IrBiS (P213), -2.4% uniaxial strain along [001] | TASK | electron effective mass: 0.40 electron masses
chalcopyrite AgGaSe2 (I-42d), +2.25% shear strain between [110] and [001] | r2SCAN meta-GGA | electron effective mass: 0.10 electron masses
C12H12Cl4N2Pt (P-1) | r2SCAN+rVV10 | electron effective mass: 0.91 electron masses
Ga2TeSe2 (P1), +2.4% biaxial strain in the (001) plane | GLLB-SC | electron effective mass: 0.19 electron masses
BiScNa2Se2S2 (P2/m, No. 10) | optPBE-vdW (remark: doubtful) | electron effective mass: 0.84 electron masses
TaLaSrBaO6 (Cm, No. 8), -3% uniaxial strain along [001] | HSE06 hybrid DFT | electron effective mass: 0.75 electron masses
Al2AuAgO4 (C2, No. 5) | MGGAC | electron effective mass: 0.70 electron masses
C2H8FN4O4P (Cc, No. 9) | rVV10 (remark: doubtful: the cell isn't fully relaxed) | electron effective mass: 3.39 electron masses
ZnPtNbLi (F-43m, No. 216) | DFT (PBEsol) | electron effective mass: 0.21 electron masses
C20H10N2 (P-1, No. 2), at 3 GPa | r2SCAN+D4 | electron effective mass: 2.09 electron masses
MgZnO2 (Cm), -0.8% biaxial strain in the (001) plane | r2SCAN meta-GGA | electron effective mass: 0.30 electron masses
C6Al2Cl10N2S4 (P-1), -2% uniaxial strain along [001] | rVV10 (remark: doubtful) | electron effective mass: 1.76 electron masses
Al2Se3S2 (Cm, No. 8), on the lattice of Ga2Se3S2 | DFT-LDA | electron effective mass: 0.68 electron masses
PtSrO3 (P6_322, No. 182), on the lattice of CaPtO3 | DFT-LDA (remark: doubtful) | electron effective mass: 1.76 electron masses
ScAl4N5 (Immm), -3.6% biaxial strain in the (001) plane, other dimensions held | r2SCAN meta-GGA | electron effective mass: 0.49 electron masses
C10H20MgO12 (P-1, No. 2), at 0.5 GPa | r2SCAN meta-GGA | electron effective mass: 2.03 electron masses
In2Al4As5P (P3m1) | WC | electron effective mass: 0.09 electron masses
HfAgScSe4 (Imma, No. 74) | r2SCAN meta-GGA | electron effective mass: 0.29 electron masses
BiSrCsBr6 (P-31c, No. 163) | DFT (PBEsol) | electron effective mass: 2.13 electron masses
rhombohedral TaBiBa2O6, +1.2% shear strain between [1-100] and [0001] | r2SCAN meta-GGA (remark: doubtful) | electron effective mass: 0.50 electron masses
TaLaPb2O6 (R-3, No. 148) | DFT (PBEsol) | electron effective mass: 0.46 electron masses
Bi2Ba2O5 (P2_1/c, No. 14) | r2SCAN meta-GGA | electron effective mass: 0.59 electron masses
wurtzite indium phosphide (P6_3mc, No. 186), +1.5% shear strain between [0001] and [1-100] | vdW-DF-cx | electron effective mass: 0.04 electron masses; vs experiment: InP (P63mc): electron mass = 0.078 m_e (nanostructure, along c, magneto-photoluminescence up to 29 T)
Ba4SbI5 (Immm, No. 71), on the lattice of Ba4AsI5 | r2SCAN meta-GGA | electron effective mass: 0.44 electron masses